{"compound": "In2SbI", "space_group": "P63mc", "system": "-1% biaxial strain in the (0001) plane", "method": "PBE+D3(BJ)", "remark": "without LO-TO splitting", "top optical phonon [cm⁻¹]": 185}
{"compound": "PbCdSSe", "space_group": "R3m, #160", "system": "at 2 GPa", "method": "DFT-PBEsol", "remark": "without LO-TO splitting", "top optical phonon [cm⁻¹]": 212}
{"compound": "Ge3C", "space_group": "P63mc, #186", "method": "GFN1-xTB (tight binding)", "remark": "without LO-TO splitting", "top optical phonon [cm⁻¹]": 530}
{"compound": "wurtzite GaP", "measured": "GaP (F-43m): highest zone-centre phonon 364.8 cm⁻¹ (far-infrared ellipsometry)", "method": "PET-OMat-S (machine-learned potential)", "remark": "without LO-TO splitting", "top optical phonon [cm⁻¹]": 349}